First-principles data

WC gives L12 Ir3Ti in Pm-3m, #221 (+2% biaxial strain in the (111) plane) a calculated E_g of 0.00 eV. r²SCAN predicts that Al2Li2SeTe3 in C2, #5 has a calculated E_g of 2.81 eV. AM05 gives rhombohedral lanthanum gallate (+3.6% biaxial strain in the (0001) plane) a calculated E_g of 3.03 eV. In the lab, unstrained LaGaO3 (orthorhombic perovskite, Pnma) shows a band gap of 4.4 eV. HSE06+D3(BJ) predicts that I2PRh in P3m1, #156 has a calculated E_g of 0.32 eV. r2SCAN+SOC predicts that CHf2Sn MAX phase has a calculated E_g of 0.00 eV. HSE gives orthorhombic LaScO3 in Pnma (+1.2% uniaxial strain along [010]) a calculated E_g of 5.85 eV. Experimentally, unstrained LaScO3 (Pnma) has a band gap of 6.0 eV (onset of optical conductivity). r2SCAN+D3(BJ) gives TaC in P-62m (on the lattice of TaN) a calculated E_g of 0.00 eV. r²SCAN gives Sc2ZnSnO6 in R3 (-1% uniaxial strain along [0001]) a calculated E_g of 3.77 eV.